3R-AlCuO₂ by DFT-PBEsol → cell volume per atom 9.9 Å³ per atom [experimental value: volume = 10.04 Å³/atom (diffraction)]
Mo₃WS₆Te₂ in Imm2, ε_biax = +1.5% in the (010) plane by PET-OMAD-S+D3(BJ) (machine-learned potential) → cell volume per atom 18.6 Å³ per atom
TiZrPb₂O₆ in I4mm by SevenNet-0 (machine-learned potential) → cell volume per atom 14.2 Å³ per atom
Ru7Co in Amm2, +1% uniaxial strain along [001] by GFN1-xTB (tight binding) → cell volume per atom 13.6 Å³ per atom
MoNiCuAl in Pmmm, +1% biaxial strain in the (001) plane by PET-OMAD-S (machine-learned potential) → cell volume per atom 12.9 Å³ per atom
Ge₃Br₂I₄ in P3̄m1, ε_biax = +1% in the (0001) plane by optB88-vdW → cell volume per atom 35.7 Å³ per atom
NiFeMnO₄ in Imma by CHGNet 0.3.0 (machine-learned potential) → cell volume per atom 10.9 Å³ per atom
AsSb₃SeTe₅ in Cm by DFT (LDA) → cell volume per atom 29.0 Å³ per atom